Calculated properties

Y₄CdAs₄S in #160
functional: PBE
length of lattice vector a: 4.518 Å
cell length c: 55.28 Å
mass per unit volume: 4.077 g/cm3
avg. NN distance rNN: 2.717 Å
distance from cadmium to the closest atom in its first coordination shell: 2.614 Å
maximum first-shell bond length around cadmium: 2.752 Å

ordered Ge₀.₂₅Si₀.₇₅C in #25
functional: LDA
electronic DOS in a window of about ±0.2 eV centered on the Fermi energy: 0.182 states/eV per atom

Pb₂CGe in #160
functional: SCAN
remark: doubtful: it includes the strain energy of another functional's geometry
formation energy: 1.00 eV atom⁻¹

MoN (molybdenum mononitride) in #186
functional: PBEsol
atomic volume: 11.6 Å³/atom

ordered ZnIn₀.₅Ga₁.₅O₄ in #166, same cell size and shape as Zn₂InAl₃O₈
functional: LDA
computed energy gap: 2.61 eV

In2GaN3 in Imm2
functional: PET-OMAD-S (machine-learned potential)
softest optical mode frequency at q = 0 (negative if unstable): 101.1 cm-1

WSTe in #156
functional: optB88-vdW
remark: without LO-TO splitting
highest optical phonon frequency at Γ: 330 cm-1

Hg₃SeTe₂ in #156, same cell size and shape as Cd₃SeTe₂
functional: SCAN
computed energy gap: 0.00 eV

ordered BaZr₀.₅Hf₀.₅O₃ in #225
functional: SCAN
atomic volume: 14.6 Å³/atom

CuBiPCl in Pmn21
functional: PBEsol
average electron effective mass: 0.23 m_0

BaPb₃ in #166, (0001) in-plane biaxial strain of -2.25%
functional: PET-OMAD-S (machine-learned potential)
strain-induced change in total energy: 6.132 meV per atom
mean biaxial stress (tension positive): -1.443 GPa

CuAu-ordered In₀.₅Ga₀.₅Sb, (001) in-plane biaxial strain of +2%
functional: PET-OMAD-S+D3(BJ) (machine-learned potential)
softest optical mode frequency at q = 0 (negative if unstable): 38.59 cm-1

Fe₂CoPd₂Ni₃ in #12, +1.6% biaxial (010) strain at constant perpendicular cell length
functional: PBEsol
net spin moment: 1.28 μ_B/atom

Hf₂CN in #166, +1% strain applied along the [100] axis
functional: CHGNet 0.3.0 (machine-learned potential)
atomic volume: 12.1 Å³/atom

SnSi7C8 in Pm, +2.25% shear strain between [010] and [001]
functional: PBE
hole effective mass mh* harmonically averaged over directions: 0.672 m_0
strain-induced change in total energy: 2.407 meV per atom
τ_shear: 3.071 GPa

CaMg2Bi2 in P-3m1
functional: PBEsol
remark: without LO-TO splitting
highest optical phonon frequency at Γ: 233 cm-1

wurtzite zinc sulphide in #186
functional: PBE
bulk modulus B: 70 GPa
measured: bulk modulus = 76 GPa (single crystal)

ordered Cd₀.₂₅Hg₀.₂₅Zn₀.₅S in #156, 10% unlike-species pairs, P3m1 ordering
functional: r2SCAN
formation energy: -0.70 eV atom⁻¹

FeNbSe₄ in #187, +0.75% strain applied along the [112̄0] axis
functional: rev-vdW-DF2
net spin moment: 0.24 μ_B/atom

ordered CdSe₀.₅Te₀.₅ in #31
functional: PBEsol
remark: without LO-TO splitting
highest optical phonon frequency at Γ: 182 cm-1

Ge4Si3 in R3m
functional: PBEsol
length of lattice vector a: 3.932 Å
cell length c: 67.38 Å
mass per unit volume: 4.140 g/cm3
avg. NN distance rNN: 2.395 Å
distance from germanium to the closest atom in its first coordination shell: 2.393 Å
maximum first-shell bond length around germanium: 2.452 Å

wurtzite ZnTe in P63mc
functional: PBE0
computed direct gap Eg,dir: 2.918 eV
measured: ZnTe (P63mc): band gap = 2.3 eV (nanostructure, micro-photoluminescence of single nanowires at room temperature)

1T-platinum(IV) sulfide
functional: r2SCAN+D3(BJ)
computed direct gap Eg,dir: 1.021 eV

Sr2LaTaO6 in Pmm2
functional: PBEsol
formation energy: -3.04 eV atom⁻¹